Compound	Space group	System	Method	Remark	Formation energy [eV per atom]	experiment
tetragonal diiron boride	-	-	BLYP	doubtful: it includes the strain energy of another functional's geometry	-0.1	formation enthalpy -66.89 kJ/mol, or -0.2311 eV/atom (powder, 298 K)
trigonal Zn<sub>2</sub>Mg<sub>2</sub>S<sub>3</sub>Se	P3m1, trigonal	-	DFT (r2SCAN)	doubtful: it includes the strain energy of another functional's geometry	-1.3	-
monoclinic Al<sub>3</sub>GaB<sub>2</sub>P<sub>6</sub>	Cm, monoclinic	-	WC	doubtful: it includes the strain energy of another functional's geometry	-0.3	-
CuScSe2	I-42d	-	DFT (LDA)	doubtful: it includes the strain energy of another functional's geometry	-0.9	-
monoclinic Pt<sub>3</sub>IrGe<sub>2</sub>Si<sub>2</sub>	Pm, monoclinic	-	PET-MAD-S 1.6 (machine-learned potential)	-	-0.6	-
monoclinic Sb<sub>4</sub>S<sub>3</sub>Te<sub>3</sub>	Cm, monoclinic	two-dimensional structure, 1L	PBE+D3(BJ)	-	-0.1	-
CuSnO2	P4mm	sheet, 1 layer	PBE+D3(BJ)	-	-0.7	-
MgCd2Te3	P3m1	-	WC	doubtful: it includes the strain energy of another functional's geometry	-0.5	-
rhombohedral SnTiSi<sub>8</sub>C<sub>10</sub>	R3m, rhombohedral	-	DFT (PBEsol)	-	0.0	-
rhombohedral Co<sub>7</sub>Mo<sub>3</sub>Ti<sub>3</sub>	R3m, rhombohedral	-	MACE-MPA-0 (machine-learned potential)	-	-0.2	-
Ti2GeO6	C2	-	SevenNet-l3i5 (machine-learned potential)	-	-2.6	-
GeSiO4	P21212	-	DFT (PBEsol)	doubtful: it includes the strain energy of another functional's geometry	-2.2	-
rhombohedral Rb<sub>3</sub>KSe<sub>2</sub>Br<sub>6</sub>Cl<sub>6</sub>	R3m, rhombohedral	-	PBE+D3(BJ)	-	-1.2	-
monoclinic VTaNb<sub>4</sub>C<sub>2</sub>N<sub>4</sub>	Cm, monoclinic	-	DFT (PBEsol)	-	-1.0	-
β1-ZnNi	-	-	DFT (r2SCAN)	-	-0.3	-
trigonal SiGe	P3m1, trigonal	-	r²SCAN+SOC	doubtful: it includes the strain energy of another functional's geometry	0.0	-
monoclinic WTaS<sub>2</sub>Te<sub>2</sub>	Cm, monoclinic	two-dimensional structure, 1L	rev-vdW-DF2	-	-0.5	-
InGa2Al2As5	R3m	-	PET-OMat-S (machine-learned potential)	-	-0.4	-
In7AlP2As6	Pm	-	PBE+D3(BJ)	-	-0.2	-
monoclinic InYSi<sub>2</sub>O<sub>7</sub>	C2, monoclinic	-	MACE-MPA-0 (machine-learned potential)	-	-2.9	-
hexagonal Fe<sub>4</sub>MnTa	P6<sub>3</sub>mc, hexagonal	-	revPBE	doubtful: it includes the strain energy of another functional's geometry	0.0	-
rhombohedral In<sub>4</sub>Ga<sub>4</sub>SbAs<sub>3</sub>Bi<sub>4</sub>	R3m, rhombohedral	-	PET-OMAD-S (machine-learned potential)	-	0.0	-
monoclinic InScN<sub>2</sub>	C2/m, monoclinic	-	DFT (LDA)	-	-1.1	-
hexagonal WHfN<sub>2</sub>	P-6m2, hexagonal	-	DFT (PBE)	-	-0.8	-